DFT results

When Li2CdGeS4 (Pmn21) is measured, the optical gap is 3.1 eV (diffuse-reflectance spectroscopy). wurtz-stannite Li2CdGeS4 was studied in DFT-HSE06, where its theoretical min. direct gap equals 3.46 eV.
Y6TeO12 (R-3) was studied in DFT-HSE06, where its theoretical min. direct gap equals 4.97 eV.
Within DFT-HSE06, CdInSbTe (Pmn2_1, orthorhombic) is found to have a theoretical min. direct gap of 0.86 eV.
sodalite-type Sr4Al6O12Se was studied in DFT-HSE06, where its theoretical min. direct gap equals 4.12 eV and its theoretical band gap with SOC equals 4.03 eV.
Y5Si3N9 (Cmce, orthorhombic) was studied in DFT-HSE06, where its theoretical min. direct gap equals 3.06 eV, its theoretical band gap with SOC equals 3.03 eV, its D_calc equals 5.10 g/cc and its signed distance to the hull of all other phases (positive above) equals 80 meV atom⁻¹.
In experiments on NaErMo2O8 (tetragonal, I41/a), the optical gap is 3.69 eV (ceramic, diffuse reflectance). NaErMo2O8 (I-4, tetragonal) was studied in r2SCANh (remark: 4f levels left out), where its theoretical min. direct gap equals 4.43 eV and its theoretical band gap with SOC equals 4.42 eV.
SrCaCr(PO4)2 (P-1, triclinic) was studied in r2SCAN+U, where its theoretical min. direct gap equals 3.22 eV and its theoretical band gap with SOC equals 3.20 eV.
Within DFT-HSE06, In2AlP3 (I-4m2, tetragonal) is found to have a theoretical min. direct gap of 2.10 eV.
Rb2Sb4S7 (P2_1/c, monoclinic) was studied in DFT-HSE06, where its theoretical min. direct gap equals 1.94 eV and its theoretical band gap with SOC equals 1.84 eV.
alpha-Hf2O(PO4)2 was studied in DFT-HSE06, where its theoretical min. direct gap equals 6.97 eV.
olivine-type LiScGeO4 was studied in DFT-HSE06, where its theoretical min. direct gap equals 5.96 eV.
Bi3(TeO6)(BO3) (P6_3, hexagonal) was studied in DFT-HSE06, where its theoretical min. direct gap equals 4.24 eV, its D_calc equals 7.59 g/cc and its signed distance to the hull of all other phases (positive above) equals -45 meV atom⁻¹.
Within DFT-r2SCAN, Ag2CdO4 (I4_1/amd, tetragonal) is found to have a theoretical min. direct gap of 1.11 eV.
Cd3InAlO6 (R3m) was studied in DFT-HSE06, where its theoretical min. direct gap equals 1.59 eV.
CaGa2Si2O8 (P-1, triclinic) was studied in DFT-HSE06, where its theoretical min. direct gap equals 6.02 eV and its theoretical band gap with SOC equals 6.02 eV.
Sc2SnI2 (R-3m, rhombohedral) was studied in DFT-HSE06, where its theoretical min. direct gap equals 0.98 eV.
In the lab, BaSF (C2/m) shows a band gap of 2.7 eV (optical reflectance). BaSF (C2/m, monoclinic) was studied in DFT-HSE06, where its theoretical min. direct gap equals 3.68 eV.
Within DFT-r2SCAN, HgIn4Te3 (C2/m, monoclinic) is found to have a theoretical min. direct gap of 0.38 eV.
Within DFT-HSE06, YTiO3F (C2/m, monoclinic) is found to have a theoretical min. direct gap of 5.34 eV and a theoretical band gap with SOC of 5.27 eV.
Within DFT-HSE06, Ga2Te3 (Cc, monoclinic) is found to have a theoretical min. direct gap of 1.54 eV.
Within DFT-HSE06, DyAlO3 (Pnma) (remark: 4f levels left out) is found to have a theoretical min. direct gap of 7.45 eV and a theoretical band gap with SOC of 7.39 eV.
YPaTe4 (R-3m, rhombohedral) was studied in r2SCANh, where its theoretical min. direct gap equals 1.24 eV, its theoretical band gap with SOC equals 1.03 eV, its D_calc equals 6.86 g/cc and its signed distance to the hull of all other phases (positive above) equals 186 meV atom⁻¹.
YAgF4 (P4/mmm, tetragonal) was studied in PBE0, where its theoretical min. direct gap equals 5.59 eV, its D_calc equals 5.21 g/cc and its signed distance to the hull of all other phases (positive above) equals 20 meV atom⁻¹.
Cu2BeGeSe4 (I-42m, tetragonal) was studied in DFT-HSE06, where its theoretical min. direct gap equals 0.78 eV.
Within DFT-HSE06, Ag2HgSnTeSe3 (P1, triclinic) is found to have a theoretical min. direct gap of 0.43 eV.
Within r2SCAN+U, Mg2MnSbO6 (P1) is found to have a theoretical min. direct gap of 1.51 eV.
Within DFT-HSE06, MgHg2CdTe4 (I-42m, tetragonal) is found to have a theoretical min. direct gap of 1.05 eV.
As measured, BiTeBr (P3m1) has a smallest direct gap of 0.5 eV (295 K, absorption edge). BiTeBr (P3m1, trigonal) was studied in DFT-HSE06, where its theoretical min. direct gap equals 1.75 eV.
When NaNbO3 (Pbcm) is measured, the smallest direct gap is 4.45 eV (295 K, spectroscopic ellipsometry). When NaNbO3 (perovskite, Pbcm) is measured, the band gap is 3.3 eV. Within DFT-HSE06, ilmenite-type NaNbO3 (R-3, rhombohedral) is found to have a theoretical min. direct gap of 5.66 eV and a theoretical band gap with SOC of 5.66 eV.
In the lab, Ba2In2O5 (Ima2) shows an optical gap of 2.94 eV (at an unstated temperature, by diffuse reflectance spectroscopy, on a polycrystal). brownmillerite Ba2In2O5 was studied in DFT-HSE06, where its theoretical min. direct gap equals 2.19 eV.
Within DFT-HSE06, SiTeS (P2_1/c, monoclinic) is found to have a theoretical min. direct gap of 2.80 eV.
Within DFT-HSE06, Au2GaBS4 (I-4, tetragonal) is found to have a theoretical min. direct gap of 1.78 eV.